Computed values

r2SCAN+rVV10 predicts that triclinic NaB7N7(H2PO2) (P-1, triclinic) has a V/N of 10 Å3/atom.

r2SCAN predicts that the (110) chalcopyrite manganese germanium phosphide surface has an E_surf of 0.9 J m⁻².

Experimentally, NdZn5 (P6/mmm) has a volume of 17.88 Å³/atom (diffraction). r2SCAN predicts that hexagonal NdZn5 (P6/mmm, hexagonal) has a V/N of 17 Å3/atom.

r2SCAN+U predicts that rhombohedral LaCuO3 (R-3c, rhombohedral) has a largest site-resolved magnetic moment of 0.79 μ_B, a magnetic polarization J of 0.00 T and an energy advantage of parallel spin alignment over the best alternative arrangement of -184 meV per magnetic atom.

r2SCAN gives the (013) orthorhombic CoNiPt surface (Ama2, orthorhombic) an E_surf of 2.0 J m⁻².

r2SCAN predicts that YAlTeO6 (P312) has a V/N of 12 Å3/atom.

AMSET without the carriers' screening of phonons (r2SCAN's bands fitted to HSE06's, with spin-orbit coupling) predicts that cubic actinium phosphide (Fm-3m, cubic) (temperature: 600, bands: hse06, carriers: electrons, doping: 19) has a Seebeck coefficient calculated with AMSET at 600 K and an electron concentration of 10¹⁹ cm⁻³ of -298 uV/K, an n-type PF_max at 600 K calculated with AMSET of 18.7 μW/(cm K²), an n-type PF_max at 600 K (AMSET, best axis) of 18.7 μW/(cm K²), an n-type power factor anisotropy at 600 K (AMSET, best-axis peak over worst-axis value at the same doping) of 1.0 and a maximum n-type thermoelectric figure of merit at 600 K for an assumed κL of 0.67.

r2SCAN+rVV10 gives monoclinic K2InAlSn4 (Cc, monoclinic) a ρ_calc of 4.74 g/cm3, a decomposition energy ΔEd (compound minus competing phases) of 5 meV per atom and an atomization energy per atom of 3.01 eV/atom.

r2SCAN predicts that trigonal ScMg8N2 (P-3m1, trigonal) has a bulk elastic modulus of 59 GPa.

r2SCAN gives tetragonal Fe11Co5 (P4/mmm, tetragonal) a largest site-resolved magnetic moment of 2.92 μ_B, a magnetic polarization J of 2.47 T and a magnitude of the spin polarization at the Fermi level of 33 %.

In the lab, CsNiF3 (phase not stated) shows a saturation moment per atom of 0.12 μB (4.2 K, not the form ordering near 2.7 K). HSE06 gives cubic caesium nickel fluoride (Pm-3m, cubic) a net magnetic moment μ of 0.0 μB per atom.

r2SCAN predicts that NiBe3 (Immm) (spin-orbit: if heavy) has a logarithmically averaged phonon energy ħω_log of 28.6 meV and a product λ⟨ω²⟩ of EPC constant and mean square phonon frequency in r2SCAN, with any SOC correction of 561 meV².

PBEsol predicts that orthorhombic HfZr2Pd (Cmcm, orthorhombic) has a current spin polarization (I_maj − I_min)/(I_maj + I_min) of 0.00 %.

r2SCAN predicts that rhombohedral Ag3NSeO3 (R3c, rhombohedral) has a LTC in the direction of easiest heat flow at 300 K from the phonon Boltzmann equation at the r2SCAN level of 0.91 W/mK, a mean κ_lat at 300 K with no phonon–isotope scattering (r2SCAN phonon BTE) of 0.86 W/mK, a Γ_4ph/Γ_total of heat-carrying phonons at 300 K (r2SCAN, BTE) of 26.0 %, a Λ at κ_cum/κL = 0.5 (r2SCAN phonon BTE, 300 K) of 3.2 nm, a lattice thermal conductivity along the a axis at 300 K from the Boltzmann transport equation with r2SCAN of 0.83 W/mK and a κph(300 K) parallel to b from the Peierls–Boltzmann equation at the r²SCAN level of 0.83 W/mK.

r2SCAN+D4, with independent particles gives trigonal Hf5N4 (P-3m1, trigonal) a k_film(193 nm) of 1.48 and an optical constant n of the film at a wavelength of 193 nm of 2.35.

r2SCAN+D4 predicts that Hf2Zr2C3Cl2 (R-3m) has a net magnetic moment μ of 0.0 μB per atom.